Computed values

compound, space group, system, expt., theory, volume [Å³ per atom]
MgPb2TeO6, "R-3, #148", -, MgPb2TeO6 (Fm-3m): volume 12.79 Å³/atom (diffraction), r2SCANh, 12.7
AlLi3K2Se4, "C222, #21", -, -, PBE, 24.5
MnNi2GeO6, "C2/m, #12", -, -, r2SCAN+rVV10, 9.9
Li3Ni4RuO8, R-3m, -, -, r2SCAN, 8.8
Ar2KVF6, Fm-3m, no spin, -, r2SCAN, 18.4
Be12Cu5Y2, "R3m, #160", -, -, PBE, 11.2
TiBiLaO6, "P312, #149", -, -, PBE, 14.7
Ba7BrClF12, P-6, -, -, r2SCAN, 19.7
Fe2CaSrO5, "P4/mmm, #123", -, -, r2SCAN, 12.4
PbLiF3, "P6_3mc, #186", -, -, r2SCAN+rVV10, 11.9
CrAlF5, "C2/c, #15", -, -, r2SCAN+U+rVV10, 11.7
CuCs2BSe3, "C2/c, #15", -, -, PBE, 39.5